Simulation summary

At the DFT-r2SCAN level, MgNbVO6 in P4_2nm, tetragonal shows a distance to the convex hull of 101 meV/atom, an atomization energy per atom of 6.05 eV/atom and a ρ_calc of 4.58 g/cm³. At the DFT-r2SCAN level, Y2O3 in P2_1/m, monoclinic shows a mean atomic volume of 14.0 A^3/atom. Measurements on Y2O3 (Ia-3) find a volume of 15.07 Å³/atom (298 K, diffraction). At the DFT-r2SCAN level, LaAc2CuS5 in Cmc2_1, orthorhombic shows a shortest Cu–S bond length of 2.31 angstrom, a shortest La–S bond length of 2.80 angstrom and a shortest Ac–S bond length of 3.03 angstrom. According to DFT-r2SCAN, LaZn3 in Pmmn, orthorhombic has an ε′(633 nm) of -1.4 and an ε_2 at 633 nm of 19. According to r2SCAN+rVV10, Th2RuSe in R-3m, rhombohedral has a reflectance dip wavelength of 460 nm and a reflectance at the dip of 39 %. According to DFT-r2SCAN, LaNiPdSnSb in P4/nmm has an ε′(633 nm) of -1.9 and an ε_2 at 633 nm of 13. According to DFT-HSE06, BaNiAtO6 in C2 has a computed minimum vertical gap between the valence and conduction bands of 2.21 eV and a computed electronic band gap E_g with SOC included of 2.21 eV. According to DFT-r2SCAN, Ca2Cu4InGa3 in P-4m2, tetragonal has an unscreened free-carrier plasma energy ħω_p of 5.68 eV, a minimum principal-axis bare plasma energy ħω_p,min of 3.88 eV, an energy of the lowest plasmon mode of 12.69 eV, a negative of the ratio of the real to the imaginary part of the permittivity at 633 nm of 0.83, a fraction of incident sunlight absorbed by an opaque specimen of 27 % and a daylight transmission at 10 nm thickness of 31 %. According to r2SCAN+rVV10, ScSeBr in Pmmn, orthorhombic has an electric field gradient V_zz at Br of -11.6 ×10²¹ V/m², a quadrupole asymmetry parameter for bromine of 0.24, a magnitude of the Br quadrupole coupling constant of 86.7 MHz and a highest pure quadrupole resonance frequency of bromine of 43.8 MHz. According to r2SCAN+rVV10, V3Se4S2 in P-6m2, hexagonal has a largest local spin moment inside an integration sphere of 1.01 μ_B. According to DFT-r2SCAN, ScAu in Cmcm, orthorhombic has a color coordinate L* of 78, a redness (a*) of 3, a CIE b* of 16 and a chroma in the CIE L*a*b* colour space of 16. According to r2SCAN+U, LaNpBr6 in P-6, hexagonal has a magnetic moment on the neptunium atom of 3.85 μ_B. At the DFT-r2SCAN level, Ag2RhF5 in Cmcm, orthorhombic shows a mean atomic volume of 16.0 A^3/atom. At the r2SCAN+U level, Nd5Co2O12 in P1, triclinic shows a hole effective mass at 6° from the a axis of 4.3 m_e, a hole effective mass at 7° from the c* axis of 11 m_e and a hole effective mass m_h* at 13° from the b* axis of 13 m_e. According to DFT-r2SCAN, Sc5Ir4Si10 in P4/mbm has a Sc-3d N(E_F) per eV per Sc atom of 0.57, an Ir-5d N(E_F) per eV per Ir atom of 0.29 and a Si-3p N(E_F) per eV per Si atom of 0.22. According to DFT-HSE06, Mn2P4O13 in P2_1/c, monoclinic has a computed minimum vertical gap between the valence and conduction bands of 3.39 eV.